DFT results

GGA-PBEsol gives Ti8Mo2NiPt in I4/mmm (-1.5% biaxial strain in the (100) plane) an atomic volume of 15 A^3/atom.
r2SCAN+D3(BJ) gives As1 Bi3 Se6 in R3m, no. 160 (+2% equibiaxial strain in (0001)) an a-axis length of 4.129 Å, a unit cell dimension c of 56.61 Å, a ρ of 7.008 g/cc, an average distance from each atom to its closest neighbor of 2.850 Å, a minimum first-shell distance around As of 2.710 Å and a longest As bond length in the first coordination shell of 2.890 Å.
GGA-PBEsol predicts that F6 Mn1 Tl1 in R-3, no. 148 (at the lattice parameters of TlCoF6) has a lowest ω_opt(Γ) (< 0 if imaginary) of 84.51 cm^-1.
GGA-PBEsol predicts that Al1 B8 Mg3 in P6/mmm, no. 191 has a compression modulus of 164 GPa.
GGA-PBEsol predicts that F6 In2 Pd1 in Fm-3m, no. 225 has a Poisson's ratio (Hill) of 0.392, an aggregate compressional wave velocity VP of 2.396 km s⁻¹, a polycrystalline transverse sound velocity of 1.010 km s⁻¹ and a θD from elastic constants of 132.1 K.
MACE-MPA-0 (machine-learned potential) gives K3Hf2ZrTe6 in Cm a compression modulus of 33 GPa.
r2SCAN meta-GGA gives RbLi2BiBr3Cl3 in P1 (-0.5% biaxial strain in the (100) plane) (remark: without LO-TO splitting) a highest optical phonon frequency at Γ of 280 cm^-1.
HSE06+D3(BJ) gives ordered PtS0.75Se1.25 in P3m1, no. 156 (remark: doubtful: it relaxed to a cell whose proportions differ from the given one's by over 8%) a mean density of states in a window of roughly ±0.4 eV centred on EF of 0.163 states/eV per atom.
r2SCAN meta-GGA gives Mo3 Ta5 in P4/mmm, no. 123 an atomic volume of 17 A^3/atom.
HSE06 hybrid DFT gives Au3 Ge1 Sr2 in R-3m, no. 166 a C33 of 91.84 GPa, a C44 of 19.67 GPa, a Poisson's ratio (Hill) of 0.343, an aggregate compressional wave velocity VP of 3.070 km s⁻¹, a polycrystalline transverse sound velocity of 1.499 km s⁻¹ and a θD from elastic constants of 176.4 K.
DFT-LDA gives Cd1 F6 Rb2 in Fm-3m, no. 225 a ΔEf of -2.2 eV per atom.
r2SCAN meta-GGA predicts that chalcopyrite CuTlTe2 has a lowest ω_opt(Γ) (< 0 if imaginary) of 37.94 cm^-1.
rSCAN predicts that Li5PS in P4/mmm has a theoretical minimum direct energy gap of 2.505 eV.
r2SCAN meta-GGA predicts that CsKCdO2 in C2/m has a lowest ω_opt(Γ) (< 0 if imaginary) of 41.00 cm^-1.
rVV10 predicts that Al1 B2 Ga2 N5 in Imm2, no. 44 (at p = 2 GPa) (remark: without LO-TO splitting) has a highest optical phonon frequency at Γ of 974 cm^-1.
GGA-PBEsol predicts that CuAu-ordered copper indium sulfide (-0.5% equibiaxial strain in (001)) has a lowest ω_opt(Γ) (< 0 if imaginary) of 65.29 cm^-1.
HSE06 hybrid DFT predicts that Ag2Cu2TiTe4 in I-42m has a lowest ω_opt(Γ) (< 0 if imaginary) of 43.73 cm^-1.
vdW-DF-C09 predicts that zinc-blende GaSb in F-43m (+2.25% shear strain between [110] and [001]) (remark: without LO-TO splitting) has a highest optical phonon frequency at Γ of 225 cm^-1. In the lab, GaSb (F-43m) shows a highest zone-centre phonon of 226 cm⁻¹ (by Raman scattering, on a bulk sample).
PET-OMat-S+D3(BJ) (machine-learned potential) predicts that gamma-indium monoselenide in R3m, no. 160 (-3% biaxial (0001) strain at constant perpendicular cell length) has an E_strain of 14.52 meV per atom and an average of the two in-plane principal stresses (tension taken as positive) of -2.899 GPa.
r2SCAN meta-GGA gives ordered Cd0.5Mg0.5S0.75Se0.25 in Pmm2, no. 25 a lowest ω_opt(Γ) (< 0 if imaginary) of 46.34 cm^-1, a mean high-frequency relative permittivity of 4.692 and a polarization-averaged long-wavelength refractive index of 2.166.
DFT-LDA gives Ni3 Si1 Zn2 in R-3m, no. 166 an atomic volume of 12 A^3/atom.
GGA-PBEsol gives ordered Cd0.25Zn0.75S0.5Se0.5 in R3m, no. 160 (at the lattice parameters of MgZn3S2Se2) (remark: doubtful) a mean high-frequency relative permittivity of 6.915 and a polarization-averaged long-wavelength refractive index of 2.630.
rVV10 gives Ru2 Ti1 in Cmmm, no. 65 (remark: doubtful: it includes the strain energy of another functional's geometry) a ΔEf of -0.2 eV per atom.
rev-vdW-DF2 gives ordered InAs0.75Sb0.25 in R3m, no. 160 a lowest ω_opt(Γ) (< 0 if imaginary) of 27.58 cm^-1.
WC predicts that ZnAl2GeN4 in I-42m (remark: doubtful: it includes the strain energy of another functional's geometry) has a ΔEf of -0.9 eV per atom.
GGA-PBEsol gives Ba2 Ga1 O6 Ru1 in Fm-3m, no. 225 (remark: not the ground state) a Poisson's ratio (Hill) of 0.272, an aggregate compressional wave velocity VP of 6.298 km s⁻¹, a polycrystalline transverse sound velocity of 3.522 km s⁻¹ and a θD from elastic constants of 502.8 K.
rSCAN predicts that ordered In0.2Al0.8P0.6As0.4 in Imm2, no. 44 has a hole eff. mass (directional harmonic avg.) of 0.321 mₑ.
MACE-MPA-0 (machine-learned potential) predicts that Ba3 Ge1 O1 in Pm-3m, no. 221 has a ΔEf of -1.3 eV per atom.
GGA-PBEsol gives As1 Au2 O8 P1 Sr2 in Amm2, no. 38 an atomic volume of 15 A^3/atom.
HSE06 hybrid DFT gives TiAl in P-6m2 a theoretical band gap of 0.0 eV. As measured, TiAl (P4/mmm) has a band gap of 0 eV (metallic, no gap).
GGA-PBEsol gives ordered Cd0.6Zn0.4Se0.6Te0.4 in Cm, no. 8 an atomic volume of 28 A^3/atom.
GGA-PBEsol predicts that I1 Pb1 Te1 Tl1 in R3m, no. 160 (remark: doubtful) has a mean high-frequency relative permittivity of 11.21 and a polarization-averaged long-wavelength refractive index of 3.349.